GGA-PBEsol run on hexagonal ZnIrLa [P-6m2], uniaxial strain ∥ [1-100]: +2.4% finished: volume = 21.3 Å³ per atom
r²SCAN run on orthorhombic NbTa2N3 [Amm2] finished: formation energy = -1.34 eV per atom
HSE06+D3(BJ) run on orthorhombic AlGaSe3 [Cmc2_1] finished: volume = 21.8 Å³ per atom
optB86b-vdW run on Li2TiO3 [Cmmm] finished: formation energy = -2.82 eV per atom [experiment: Li2TiO3 (C2/c): formation enthalpy = -1671 kJ/mol (298.15 K, National Bureau of Standards selected value)]